According to DFT-r2SCAN, the (011) surface of Cs2NiCuAs2 (Pmc21) has a specific surface energy of 0.26 J/m^2.
According to DFT-r2SCAN, the Ga3Nb2Hf3(11-21) surface (P6_3/mcm) has a specific surface energy of 2.32 J/m^2.
According to DFT-r2SCAN, Nd2BeTiO6 (C2/m) has a volume of 10.7 Å³/atom.
According to DFT-PBEsol, F on strained Si(111) (ε = +1%) (remark: counted from the hydrogen-terminated face) has a surface stress change of -0.358 N/m.
According to Quantum ESPRESSO (PBE, equivalent core), H–Si–NH–Si(O)–F dimers at −1% strain has an O(1s) core-electron binding energy shift of -0.99 eV and a ΔBE(Si 2p, right atom) of 2.29 eV.
According to DFT-r2SCAN, Co4Nb3As4 (Cmm2) has a formation enthalpy of -0.42 eV per atom.
According to DD-r2SCANH, Ca3H2CO4 (C2) has a calculated Eg of 6.82 eV.
According to DFT-r2SCAN, BaRh4Al2P2 (I4/mmm) has a volume of 17.0 Å³/atom.
According to DFT-r2SCAN, Pd2BaGe2 (I4/mmm) has a calculated Eg of 0.00 eV.
At the DFT-r2SCAN level, HfO2: polar orthorhombic HfO2 with 2 Si added, and 2 Hf and 1 O removed, in charge state +2, structure f61e4d shows an energy relative to the initial configuration of -0.85 eV.
At the HSE06, with the vacuum from r2SCAN+rVV10 level, the orthorhombic germanium monosulfide(100) surface (Pnma) shows an ionization energy (HSE06) of 5.12 eV and a HSE06 electron affinity of 3.51 eV. Experiment gives GeS (Pnma) an electron affinity of 4.11 eV (photoemission ionisation energy minus band gap). Experiment gives GeS (orthorhombic layered, Pnma) an ionisation energy of 5.74 eV (XPS).
According to DFT-r2SCAN, the ThCr2Si2-type Ir2LaSi2(103) surface has an electron work function of 3.82 eV.